Simulation summary

compound, space group, method, cell volume per atom [Å3/atom], measured
rutile SnO2, P42/mnm, SCAN+rVV10, 12, volume 11.92 Å³/atom (diffraction)